Simulation summary

| compound | space group | system | functional | remark | result | expt. |
|---|---|---|---|---|---|---|
| WAu8SSe6 | P3m1 | lattice parameters set to In8WSSe6 values | LDA | - | mean density of states in a window of roughly ±0.4 eV centred on EF 0.792 states/eV per atom | - |
| 1T-HfSe2 | - | -1% (0001) biaxial strain | CHGNet 0.3.0+D3(BJ) (machine-learned potential) | without LO-TO splitting | highest phonon wavenumber at q = 0 (without LO–TO splitting) 210 cm-1 | - |
| Al2YSc2N5 | R-3m | - | r2SCAN | - | directional harmonic mean hole mass ⟨1/mh*⟩⁻¹ 0.454 m0 | - |
| bcc Li | - | relaxed from bcc | PBEsol | - | volume 20.1 Å3/atom | volume = 21.61 Å³/atom (293 K, diffraction) |
| NbTiCa2O6 | P4/mmm | - | PBE | - | volume 12.4 Å3/atom | - |
| AlScO3 perovskite | Pnma | -2.4% (001) biaxial strain | PBE | - | static dielectric constant κ 19.8 | - |
| FeO | I-4m2 | at 3 GPa | MS2 | - | mean density of states in a window of roughly ±0.4 eV centred on EF 0.397 states/eV per atom; maximum local spin moment 2.935 Bohr magnetons | FeO (Fm-3m): ordered moment = 4.03 μB (for Fe, for the composition Fe₀.₉₉O, at 8 K, by neutron diffraction, on a powder) |
| SnGe9 | R3m | - | PBEsol | - | cell parameter a 4.077 Å; c 50.05 Å; density 5.340 g cm⁻³; average nearest-neighbor distance 2.472 Å; distance from germanium to the closest atom in its first coordination shell 2.447 Å; maximum first-shell bond length around germanium 2.642 Å | - |
| Ti3HfGe2Si6 | P2 | P = 12 GPa | LDA | - | mean density of states in a window of roughly ±0.4 eV centred on EF 0.340 states/eV per atom | - |
| Zn2SSe | P3m1 | - | RPBE | - | volume 22.7 Å3/atom | - |
| α-Ti | P6_3/mmc | sheared by +1.8% between the [0001] and [1-100] axes | PET-MAD-S 1.6 (machine-learned potential) | - | energy difference ΔE with respect to the unstrained lattice 0.415 meV/atom; tangential stress 0.430 GPa | - |
| NiBr2 | R-3m | +1.6% biaxial strain in the (0001) plane | PBE+D3(BJ) | - | out-of-plane strain ε⊥ for the (0001) orientation -1.022 % | - |
| PbSnSSe | Pmm2 | -2.25% biaxial strain in the (001) plane | PBE | - | energy difference ΔE with respect to the unstrained lattice 8.581 meV/atom; average of the two in-plane principal stresses (tension taken as positive) -2.112 GPa | - |
| RbScH4 | I-4m2 | - | PET-OMAD-S (machine-learned potential) | - | enthalpy of formation -0.16 eV/atom | - |
| InGa3TeSe3 | P3m1 | +1.5% biaxial strain in the (0001) plane, other dimensions held | PBE+D3(BJ) | - | average nearest-neighbor distance 2.558 Å; distance from tellurium to the closest atom in its first coordination shell 2.650 Å; maximum first-shell bond length around tellurium 2.650 Å | - |
| B33 ZrCu | - | - | revPBE | - | volume 17.9 Å3/atom | - |
| GaKOSe | Pmm2 | - | MACE-MPA-0 (machine-learned potential) | without LO-TO splitting | highest phonon wavenumber at q = 0 (without LO–TO splitting) 438 cm-1 | - |
| Sr2ZrRuO6 | P4/mmm | - | PBEsol | doubtful | mean density of states in a window of roughly ±0.2 eV centred on EF 0.435 states/eV per atom; maximum local spin moment 0.367 Bohr magnetons | - |
| WMo3S8 | - | 2D form, in-plane εxx = εyy = +0.8% | HSE06@PBE | - | EA 3.97 eV | - |
| RbCsClI | P4mm | - | optB88-vdW | - | GH 5.06 GPa; VRH-averaged elastic modulus E 13.23 GPa; C11 22.21 GPa; C12 15.43 GPa; C13 4.01 GPa | - |
| TiVCN | R3m | ε_[0001] = -1.5%, uniaxial | LDA | - | ⟨ε⊥⟩ 0.373 % | - |
| PbRuBa2O6 | P4/mmm | - | PBEsol | - | cell parameter a 4.174 Å; c 8.409 Å; density 7.696 g cm⁻³; average nearest-neighbor distance 2.195 Å; distance from barium to the closest atom in its first coordination shell 2.881 Å; maximum first-shell bond length around barium 3.046 Å | - |
| MnLi2Cl4 | Fmmm | +3% (001) biaxial strain | PBE | - | maximum first-shell bond length around lithium 2.650 Å; out-of-plane strain ε⊥ for the (001) orientation -2.634 % | - |
| K3Sb | P63/mmc | at 1.5 GPa | PET-OMAD-S (machine-learned potential) | - | volume 37.7 Å3/atom | K3Sb (P63/mmc) at ambient pressure: volume = 42.02 Å³/atom (diffraction) |